Simulation summary

When Mn3Ni3SbP2 [P-6, no. 174] is calculated with DFT-r2SCAN (remark: doubtful: it includes the strain energy of another functional's geometry), the energy of formation is -0.41 eV per atom. When Pb4Zn2SeTe5 [Pm] (-0.8% biaxial strain in the (010) plane) is calculated with HSE06@PBE, the computed band gap is 0.94 eV. When In2GaAlO4 [P-3m1, no. 164] is calculated with DFT-PBE, the energy of formation is -1.77 eV per atom. When Sr3CoCrO6 [R-3c] is calculated with DFT-r2SCAN, the net moment is 0.27 μB per atom. When HfTa2Si6 [C222, no. 21] is calculated with DFT-r2SCAN, the volume is 14.9 Å³ per atom. We ran WC on MgZnSc4O8 [F-43m] (+2.4% uniaxial strain along [001]) and found that its computed band gap is 3.47 eV. When SnO2 [P42/nmc, no. 137] is calculated with GW (G0W0 from PBE), the computed band gap is 1.43 eV. When SnO2 (tetragonal) is measured, the band gap is 3.6 eV (bulk value). When Ta2NbCo9 [P-3m1, no. 164] (pressurized to 5 GPa) is calculated with DFT-PBEsol, the computed band gap is 0.00 eV. When LaScO3 [R-3c, no. 167] (pressurized to 4 GPa) is calculated with GW (G0W0 from PBE), the computed band gap is 6.15 eV. Experimentally, LaScO3 (Pnma) at ambient pressure has a band gap of 6.0 eV (onset of optical conductivity). We ran DFT-PBEsol on beta-cristobalite SiO2 [Fd-3m, no. 227] (+3.6% uniaxial deformation along [001]) and found that its volume is 17.2 Å³ per atom. When unstrained SiO2 (Fd-3m) is measured, the volume is 15.04 Å³/atom (diffraction). When AlB5N3P3 [P3m1, no. 156] is calculated with r2SCAN+D3(BJ), the computed band gap is 0.00 eV. When L10 NiFe [P4/mmm] is calculated with DFT-PBEsol, the energy of formation is -0.06 eV per atom. When YGaAlN3 [Cm, no. 8] (57% unlike-species pairs, Cm ordering) is calculated with r2SCAN0, the computed band gap is 4.62 eV. We ran DFT-PBEsol on Li4Fe4As3Bi [P4mm] (spins ferromagnetic) and found that its net moment is 0.12 μB per atom. When ScYSi2O7 [C2] is calculated with DFT-PBE, the energy of formation is -3.21 eV per atom. We ran WC on Hg2Zn2S3Se [P3m1, no. 156] and found that its energy of formation is -0.45 eV per atom. When ordered Sn0.75Ge0.25O2 [P2/m, no. 10] is calculated with DFT-PBE, the volume is 11.9 Å³ per atom. When SnSrTi2O6 [Amm2] is calculated with MACE-MPA-0 (machine-learned potential), the volume is 14.1 Å³ per atom. We ran MACE-MPA-0 (machine-learned potential) on MgLaAlO4 [I4mm, no. 107] and found that its volume is 12.6 Å³ per atom. We ran DFT-PBE on Hf2SiN4 [I-42d, no. 122] and found that its volume is 12.6 Å³ per atom. We ran DFT-PBE on W3Ag [P2/m] (-1% uniaxial strain along [010]) and found that its longest distance from Ag to its first shell of neighbours is 3.308 Å and its mean transverse strain is 0.470 %. When ScTaO4 [Cmmm, no. 65] is calculated with SevenNet-l3i5 (machine-learned potential) (remark: without LO-TO splitting), the top optical phonon is 789 cm⁻¹. We ran PBE+D3(BJ) on WMo2S4Se2 [Cm] (+1.5% uniaxial strain along [010]) and found that its longest distance from Mo to its first shell of neighbours is 2.534 Å and its mean transverse strain is -0.332 %. When ScPb2NbO6 [Amm2, no. 38] (under biaxial strain of +2% in the (001) plane, other dimensions fixed) is calculated with DFT-PBEsol (remark: without LO-TO splitting), the top optical phonon is 692 cm⁻¹.